Calculated properties

formula, symmetry, case, functional, remark, result, experimental value
Ba2OPo, "P4/nmm, no. 129", -, r2SCAN+D4, -, atomic volume 33.1 Å3/atom, -
CsCu2BiCl6, "R-3, no. 148", under 0.5 GPa pressure, PBEsol, -, atomic volume 31.4 Å3/atom, -
K2Zn2AsSb, "P-6m2, no. 187", -, PET-OMat-S (machine-learned potential), -, atomic volume 30.0 Å3/atom, -
SiP, "R-3m, no. 166", under 3 GPa pressure, r2SCAN+D3(BJ), doubtful: the gap is so narrow that the bands may be crossed or inverted, theoretical smallest direct gap 2.097 eV, SiP (Cmc21) at ambient pressure: band gap 1.71 eV
WMo2S5Te, "P3m1, no. 156", (0001)-plane biaxial strain: +1%, rVV10, without LO-TO splitting, highest Γ-point phonon frequency 427 cm^-1, -
AlTe, "I4/mcm, no. 140", -, MS0, -, atomic volume 27.2 Å3/atom, -
VIr, I41/amd, -, HSE06, -, heat of formation -0.54 eV/atom, -
WC-type RuB, -, (10-10)-plane biaxial strain: -2%, PET-OMAD-S (machine-learned potential), -, total energy per atom referenced to zero strain 16.18 meV atom⁻¹; mean biaxial stress (tension positive) -12.35 GPa, -
BaCuAg, "Amm2, no. 38", -, SOGGA, -, atomic volume 25.6 Å3/atom, -
Al2Se3, "Cc, no. 9", (001)-plane biaxial strain: +2%, HSE06, -, theoretical smallest direct gap 2.901 eV; total energy per atom referenced to zero strain 3.463 meV atom⁻¹; mean biaxial stress (tension positive) 1.031 GPa, unstrained Al2Se3 (Cc): band gap 3.1 eV
NbSi2, "Cmcm, no. 63", -, CHGNet 0.3.0 (machine-learned potential), -, lowest optical phonon frequency at Γ (imaginary shown as negative) 78.62 cm^-1, -
MgAuAgIn, "F-43m, no. 216", -, HSE06, without LO-TO splitting, highest Γ-point phonon frequency 201 cm^-1, -